Computed values

1. LaOI (P4/nmm, #129), 2D form, 2 layers: PBE+D3(BJ) directionally averaged hole effective mass (harmonic mean) 0.583 m0
2. Sn₃SSe₅ (P3m1, #156), neutral selenium vacancy (VSe) (site 5 of 5), 36-atom cell: PBE0@PBE calculated largest energy gap near the Fermi level 1.267 eV, calculated energy separation between the highest filled and lowest empty states 1.267 eV [experiment: undoped Sn3SSe5 (alloy, P-3m1): optical gap = 1.41 eV (300 K, piezoreflectance)]
3. TlI (Cmcm), sheet, 2 layers: LDA VBM depth below vacuum 5.4 eV [experiment: TlI (Cmcm): ionisation energy = 5.6 eV (p-type)]
4. Ti₄O₅ (I4/m, #87), (100)-oriented surface, 6.6 Å film: r2SCAN+D3(BJ)-ATM average DOS within approximately ±0.2 eV of the Fermi level 0.332 states/eV per atom
5. hcp Zn (P6₃/mmc, #194): vdW-DF-C09 average DOS within approximately ±0.4 eV of the Fermi level 0.173 states/eV per atom
6. TaNbW₂Mo₂ (Amm2, #38): SevenNet-l3i5 (machine-learned potential) formation energy per atom -0.1 eV per atom
7. GaSb, (101̄0) thin film, about 8 Å thick: PBE0@PBE calculated direct band gap 1.897 eV
8. MgZn₂HgSe₄ (Pmm2, #25): MACE-MPA-0 (machine-learned potential) volume per atom 26 A^3/atom
9. Sb₄Se₅S (Pmn2₁, #31): r2SCAN+D3(BJ) electron effective mass 0.40 m0
10. Ca₃Ag₃As₂P (P6̄, #174): r2SCAN formation energy per atom -0.9 eV per atom
11. In₃AlAs₄ (R3m, #160), neutral native arsenic interstitial (Asᵢ), 32-atom cell, from the pure elements: PBE defect formation energy 2.3 eV
12. MoGeSi (I4mm, #107), (110)-oriented surface, 6.9 Å film: PBEsol mean nearest-neighbour distance 2.563 Å, slab thickness between the outermost nuclei 4.832 Å, minimum interatomic distance 2.508 Å
13. Sb₄S₃Te₃ (Cm, #8), 2D form, 1 layer: PET-MAD-S 1.6+D3(BJ) (machine-learned potential) cleaving energy 0.3 J m⁻²
14. Ge4Se3S, Sb substituting for S in a sheet, 1 in 4: revPBE vacuum work function 4.5 eV
15. InGaAs₂ (Cm, #8), (010)-oriented surface, 4.1 Å film: r2SCAN+D3(BJ) electron affinity (EA) 3.5 eV
16. InAlN₂ (I4̄2d, #122), (110)-oriented surface, 5.0 Å film: PBEsol mean nearest-neighbour distance 1.888 Å, slab thickness between the outermost nuclei 3.674 Å, minimum interatomic distance 1.804 Å